ZrPN3 (Amm2) by PET-MAD-S 1.6 (machine-learned potential) -> atomic volume 14.6 Å³ per atom
Cd2ZnO3 (Immm) by DFT (PBE) -> atomic volume 12.5 Å³ per atom
VNb2N3 (P-3m1) by PET-OMat-S (machine-learned potential) -> atomic volume 10.3 Å³ per atom
HfOSi (No. 129) by DFT (PBEsol) -> atomic volume 12.7 Å³ per atom
PbZrO3 (P4mm), +1% biaxial strain in the (001) plane by PET-MAD-S 1.6 (machine-learned potential) -> atomic volume 14.7 Å³ per atom [experiment: unstrained PbZrO3 (Pbam): volume 14.27 Å³/atom (100 K, diffraction)]
BSb (F-43m) by PBE+D3 -> atomic volume 18.2 Å³ per atom
ordered Mg0.5Hg0.5S (No. 160), -1.5% (0001) biaxial strain by DFT (LDA) -> atomic volume 22.9 Å³ per atom
cementite (iron carbide), uniaxial strain ε = -1% along [001] by DFT (PBE) -> atomic volume 9.6 Å³ per atom [experiment: unstrained Fe3C (Pnma): volume 9.68 Å³/atom (220 K, diffraction)]
GeSi5W3 (No. 8), -1% (010) biaxial strain by PET-OMat-S (machine-learned potential) -> atomic volume 13.7 Å³ per atom
Y4Sc3InN8 (P2/m) by PET-MAD-S 1.6 (machine-learned potential) -> atomic volume 13.2 Å³ per atom
Pb6S3SeTe2 (No. 12), uniaxial strain ε = +0.8% along [100] by PET-OMAD-S (machine-learned potential) -> atomic volume 28.7 Å³ per atom
GeN4Si2 (No. 11) by MACE-MPA-0 (machine-learned potential) -> atomic volume 11.2 Å³ per atom
La2Ni8AlGa (P-6m2) by DFT (PBEsol) -> atomic volume 14.4 Å³ per atom
ordered InP0.25Sb0.75 (No. 8), +2.4% (010) biaxial strain by PET-OMAD-S+D3(BJ) (machine-learned potential) -> atomic volume 31.8 Å³ per atom
ScY2Al2N5 (R3m) by MS2 -> atomic volume 14.2 Å³ per atom
1T-palladium diselenide by optB88-vdW -> atomic volume 20.9 Å³ per atom [experiment: PdSe2 (Pbca): volume 21.20 Å³/atom (diffraction)]
GaIn2 (No. 164) by DFT (PBEsol) -> atomic volume 23.2 Å³ per atom
Ni4GeSi3 (P21), -3% biaxial strain in the (001) plane by DFT (PBEsol) -> atomic volume 12.0 Å³ per atom
LuAP (LuAlO3) (No. 155) by DFT (PBE) -> atomic volume 11.3 Å³ per atom
Ir2NbO8V (No. 6) by PET-OMat-S (machine-learned potential) -> atomic volume 11.3 Å³ per atom
CdCoO2 (No. 26), moments aligned ferromagnetically by DFT (PBEsol) -> atomic volume 13.5 Å³ per atom
AsCaPTi2 (No. 156), at a pressure of 4 GPa by DFT (LDA) -> atomic volume 18.5 Å³ per atom
cadmium tetraphosphide (CdP4) (No. 92) by PET-OMat-S (machine-learned potential) -> atomic volume 21.0 Å³ per atom [experiment: CdP4 (P21/c): volume 20.67 Å³/atom (diffraction)]
rock-salt cadmium telluride (No. 225) by DFT (PBE) -> atomic volume 28.8 Å³ per atom [experiment: CdTe (F-43m): volume 34.01 Å³/atom (diffraction)]
Cd2S2SeZn (No. 156), +0.75% (0001) biaxial strain by Stillinger-Weber (force field) -> atomic volume 24.3 Å³ per atom
NbO6PbSr2 (No. 225) by MACE-MPA-0 (machine-learned potential) -> atomic volume 15.8 Å³ per atom
tungsten disulphide (WS2) (No. 194) by r2SCAN+rVV10 -> atomic volume 18.1 Å³ per atom [experiment: volume 17.68 Å³/atom (diffraction)]
β-tin Ge (I41/amd) by DFT (LDA) -> atomic volume 17.9 Å³ per atom [experiment: Ge (Fd-3m): volume 22.63 Å³/atom (298 K, diffraction)]
ordered In0.5Ga0.5Se (No. 23) by MACE-MPA-0 (machine-learned potential) -> atomic volume 26.7 Å³ per atom
ClFeP (No. 31) by DFT (PBEsol) -> atomic volume 14.4 Å³ per atom
rhombohedral potassium niobium oxide (No. 160) by CHGNet 0.3.0 (machine-learned potential) -> atomic volume 13.7 Å³ per atom [experiment: KNbO3 (P4mm): volume 12.98 Å³/atom (diffraction)]
rock-salt ScN (Fm-3m) by DFT (PBE) -> atomic volume 11.5 Å³ per atom [experiment: volume 11.39 Å³/atom (diffraction)]